{"formula": "tetragonal Fe2B", "xc": "DFT (r2SCAN)", "mass per unit volume [g/cm³]": 7.42, "energy relative to competing phases [meV/atom]": -28, "atomization energy per atom [eV per atom]": 5.41, "DOS at EF [per eV per atom]": 0.51, "lab value": "density = 7.336 g/cm³ (X-ray)"}
{"formula": "MgSO4", "sg": "Cmcm", "xc": "DFT (r2SCAN)", "mass per unit volume [g/cm³]": 3.02, "energy relative to competing phases [meV/atom]": -79, "atomization energy per atom [eV per atom]": 4.79, "lab value": "density = 2.96 g/cm³ (orthorhombic); MgSO4 (phase not stated): cohesive energy = 4.668 eV per atom (from formation enthalpy)"}
{"formula": "Bi2MgTe4", "sg": "R-3m", "xc": "r2SCAN+rVV10", "mass per unit volume [g/cm³]": 6.94, "energy relative to competing phases [meV/atom]": 9, "atomization energy per atom [eV per atom]": 2.89}
{"formula": "Al", "sg": "Fm-3m", "xc": "DFT (r2SCAN)", "mass per unit volume [g/cm³]": 2.83, "energy relative to competing phases [meV/atom]": 0, "atomization energy per atom [eV per atom]": 3.60, "DOS at EF [per eV per atom]": 0.37, "lab value": "density = 2.69 g/cm³ (298 K, pure), cohesive energy = 3.43 eV per atom (with the zero-point energy taken out)"}
{"formula": "strontium copper nickel nitride Sr2CuNiN2", "sg": "P2_1/m", "xc": "DFT (r2SCAN)", "mass per unit volume [g/cm³]": 5.13, "energy relative to competing phases [meV/atom]": 4, "atomization energy per atom [eV per atom]": 4.22}
{"formula": "nickel tantalum oxide NiTaO4", "sg": "I4_1md", "xc": "r2SCAN+U", "mass per unit volume [g/cm³]": 7.83, "energy relative to competing phases [meV/atom]": 90}
{"formula": "spinel CdGa2O4", "sg": "Fd-3m", "xc": "DFT (r2SCAN)", "mass per unit volume [g/cm³]": 6.57, "energy relative to competing phases [meV/atom]": -12, "atomization energy per atom [eV per atom]": 4.45, "lab value": "density = 6.62 g/cm³ (spinel, X-ray density)"}
{"formula": "antifluorite Cu2Te", "xc": "DFT (r2SCAN)", "mass per unit volume [g/cm³]": 7.39, "energy relative to competing phases [meV/atom]": 166, "atomization energy per atom [eV per atom]": 3.26, "lab value": "Cu2Te (hexagonal, P6/mmm): density = 7.41 g/cm³ (calculated (X-ray) density); Cu2Te (phase not stated): cohesive energy = 3.18 eV per atom (heats of formation)"}
{"formula": "V3B4", "sg": "Immm", "xc": "DFT (r2SCAN)", "mass per unit volume [g/cm³]": 5.51, "energy relative to competing phases [meV/atom]": 6, "atomization energy per atom [eV per atom]": 6.42, "DOS at EF [per eV per atom]": 0.38, "lab value": "density = 5.5 g/cm³ (specific gravity)"}
{"formula": "calcium copper phosphide CaCuP", "sg": "P6_3/mmc", "xc": "DFT (r2SCAN)", "mass per unit volume [g/cm³]": 4.07, "energy relative to competing phases [meV/atom]": -131, "atomization energy per atom [eV per atom]": 4.12, "DOS at EF [per eV per atom]": 0.04}
{"formula": "magnesium iron chromium oxide MgFeCrO4", "sg": "Imma", "xc": "r2SCAN+U", "mass per unit volume [g/cm³]": 4.39, "energy relative to competing phases [meV/atom]": 21}
{"formula": "Ti4BeBi2", "sg": "I4/mcm", "xc": "DFT (r2SCAN)", "mass per unit volume [g/cm³]": 7.59, "energy relative to competing phases [meV/atom]": -28, "atomization energy per atom [eV per atom]": 4.15, "DOS at EF [per eV per atom]": 0.60}
{"formula": "ZnBe3Te4", "sg": "I-42m", "xc": "r2SCAN+rVV10", "mass per unit volume [g/cm³]": 5.27, "energy relative to competing phases [meV/atom]": 10, "atomization energy per atom [eV per atom]": 3.39}
{"formula": "titanium nickel hydride TiNiH3", "sg": "Cmcm", "xc": "DFT (r2SCAN)", "mass per unit volume [g/cm³]": 5.35, "energy relative to competing phases [meV/atom]": -11, "atomization energy per atom [eV per atom]": 3.62, "DOS at EF [per eV per atom]": 0.32}
{"formula": "MnP-type WP", "sg": "Pnma", "xc": "DFT (r2SCAN)", "mass per unit volume [g/cm³]": 12.27, "atomization energy per atom [eV per atom]": 6.07, "DOS at EF [per eV per atom]": 0.37, "lab value": "density = 12.4 g/cm³"}
{"formula": "calcium lead tin telluride Ca2PbSnTe4", "sg": "P4/mmm", "xc": "DFT (r2SCAN)", "mass per unit volume [g/cm³]": 5.73, "energy relative to competing phases [meV/atom]": 9, "atomization energy per atom [eV per atom]": 3.56}
{"formula": "Ag2BeSiTe4", "sg": "I-4", "xc": "r2SCAN+rVV10", "mass per unit volume [g/cm³]": 5.74, "energy relative to competing phases [meV/atom]": 4, "atomization energy per atom [eV per atom]": 3.31}
{"formula": "ilmenite MgTiO3", "xc": "DFT (r2SCAN)", "mass per unit volume [g/cm³]": 3.91, "energy relative to competing phases [meV/atom]": -20, "atomization energy per atom [eV per atom]": 6.22, "lab value": "density = 3.84 g/cm³ (rhombohedral)"}
{"formula": "AgCu2PSe4", "sg": "I-42m", "xc": "DFT (r2SCAN)", "mass per unit volume [g/cm³]": 5.55, "energy relative to competing phases [meV/atom]": 0, "atomization energy per atom [eV per atom]": 3.21}
{"formula": "AgCu2F6", "sg": "C2/m", "xc": "r2SCAN+U", "mass per unit volume [g/cm³]": 5.05, "energy relative to competing phases [meV/atom]": 21}
{"formula": "Sr2(O2)F2", "sg": "C2/m", "xc": "r2SCAN+rVV10", "mass per unit volume [g/cm³]": 4.59, "energy relative to competing phases [meV/atom]": 27, "atomization energy per atom [eV per atom]": 5.09}
{"formula": "Tm-Pd-In compound Tm2Pd2In", "sg": "P4/mbm", "xc": "DFT (r2SCAN)", "mass per unit volume [g/cm³]": 10.50, "energy relative to competing phases [meV/atom]": -20, "DOS at EF [per eV per atom]": 0.46}
{"formula": "NdSb3Te6", "sg": "P2_1/m", "xc": "r2SCAN+rVV10", "mass per unit volume [g/cm³]": 6.21, "energy relative to competing phases [meV/atom]": 28}
{"formula": "Y3Co3Ru", "sg": "Cmcm", "xc": "DFT (r2SCAN)", "mass per unit volume [g/cm³]": 6.78, "energy relative to competing phases [meV/atom]": 63, "atomization energy per atom [eV per atom]": 4.85, "DOS at EF [per eV per atom]": 0.62}